First-principles data

compound & space group & method & computed band gap [eV] & measured \\
\hline
CdZnSe2 & R3m & PBE0@PBE & 2.3 & CdZnSe2 (alloy, F-43m): band gap = 2.1 eV (experimental value quoted from Adachi's 2009 compilation) \\